Within SOGGA, Mn3Fe3Co2Ni2 (P4mm) (-1.5% biaxial strain in the (001) plane) (remark: doubtful) is found to have a magnetic moment of 0.7 μB/atom.

Sc2Ti2BiSb (Cmcm) was studied in HSE, where its density of states within about 0.4 eV of the Fermi level equals 0.851 states/eV per atom.

ZrGaZn2 (I4/mmm) was studied in r²SCAN, where its formation energy equals -0.2 eV/atom.

Within LDA, HfMgTi2P2 (I4mm) (remark: doubtful: it includes the strain energy of another functional's geometry) is found to have a formation energy of -0.9 eV/atom.

Mn2Rh5Cu (I4/mmm) (P = 8 GPa) was studied in r²SCAN (remark: not the ground state), where its calculated band gap equals 0.0 eV.

Within HSE, chalcopyrite ZnGeAs2 (P = 1 GPa) is found to have a lattice constant a of 5.668 Å, a lattice constant c of 11.16 Å, a density of 5.335 g/cm³, a mean distance to the nearest neighbour of 2.435 Å, a shortest distance from Zn to its first shell of neighbours of 2.453 Å and a longest distance from Zn to its first shell of neighbours of 2.453 Å. As measured, ZnGeAs2 (chalcopyrite, I-42d) at ambient pressure has a = 5.672, c = 11.153 Å (298 K) and a density of 5.32 g/cm³.

C8H20AuF6N4P (C2/m) (at 2 GPa) was studied in SevenNet-l3i5+D3(BJ) (machine-learned potential), where its volume equals 9 Å³/atom. When C8H20AuF6N4P (C2/m) at ambient pressure is measured, the volume is 9.40 Å³/atom (90 K, diffraction).

Within GGA-PBEsol, ScNi6Bi (P4/mmm) is found to have a formation energy of -0.2 eV/atom.

Within AK13, InGa5Al2P2As6 (Fmm2) (-1.5% (001) biaxial strain) is found to have a calculated smallest direct gap of 1.773 eV.

Hf2OsIn (P4/mmm) (in the unit cell of Hf2FeIn) was studied in SCAN, where its density of states within about 0.2 eV of the Fermi level equals 0.704 states/eV per atom.

TiZr2Ru4Ge2Si2 (Immm) was studied in GGA-PBEsol, where its bulk modulus equals 196 GPa.

HfIrIn5 (P4/mmm) was studied in PET-OMat-S (machine-learned potential), where its elastic constant C44 equals 32.21 GPa, its Poisson's ratio (Hill average) equals 0.339, its longitudinal speed of sound in a polycrystal equals 3.507 km/s, its transverse speed of sound in a polycrystal equals 1.729 km/s and its elastic Debye temperature equals 205.4 K.

ScCoF6 (R-3) was studied in PBEsol+SOC (remark: doubtful: the average over energy may be far from the value at the Fermi level itself, and can even change the other way), where its density of states within about 0.2 eV of the Fermi level equals 0.834 states/eV per atom.

Ba2UZnO6 (Fm-3m) (+4.5% biaxial strain parallel to (001), zero out-of-plane strain) was studied in r²SCAN (remark: without LO-TO splitting), where its highest zone-center phonon equals 689 cm-1. In experiments on unstrained Ba2UZnO6 (Fm-3m), the highest zone-centre phonon is 762 cm⁻¹ (powder, Raman).

AuGaS2 (P42/m) (in the unit cell of AuAlS2) was studied in GGA-PBEsol (remark: doubtful: it relaxed to a cell whose proportions differ from the given one's by over 8%), where its elastic constant C33 equals 72.07 GPa, its elastic constant C44 equals 6.17 GPa, its Poisson's ratio (Hill average) equals 0.283, its longitudinal speed of sound in a polycrystal equals 2.138 km/s, its transverse speed of sound in a polycrystal equals 1.176 km/s and its elastic Debye temperature equals 133.4 K.

K4TiVF10 (C2/m) was studied in GGA-PBEsol, where its formation energy equals -3.0 eV/atom.

Within r²SCAN, SrCaAl2O5 (Cm) is found to have an onset of strong absorption (10 per μm) of 5.687 eV, a reflectance at 589 nm of 8.527 %, a refractive index at 589 nm of 1.825, an extinction coefficient at 589 nm of 0.000, a refractive index at 193 nm of 2.111 and an extinction coefficient at 193 nm of 0.202.

Within HSE, Mn3Sn2 (Pnma) (-2.25% biaxial strain parallel to (001), zero out-of-plane strain) is found to have a magnetic moment of 2.5 μB/atom.

SrZn5Se6 (C2/m) was studied in GGA-PBEsol, where its formation energy equals -0.7 eV/atom.

Within MS1, beta-GaS (+0.75% strain applied along the [11-20] axis) is found to have an electron effective mass of 0.49 m_e.

Within r²SCAN-L, TaPt2Ni (I-4m2) is found to have a volume of 15 Å³/atom.

BaNb2O6 (Pmma) (+2.4% (001) biaxial strain) was studied in GGA-PBEsol (remark: doubtful), where its hole mass (harmonic mean over directions) equals 2.745 m_e.

Hf4SnS3Se7 (P3m1) (+1.6% uniaxial strain along [1-100]) was studied in r²SCAN+D3(BJ), where its energy relative to the unstrained cell equals 2.295 meV/atom and its uniaxial stress, positive in tension equals 1.943 GPa.

hexagonal Ni3N (-0.5% strain applied along the [1-100] axis) was studied in r²SCAN, where its calculated band gap equals 0.0 eV.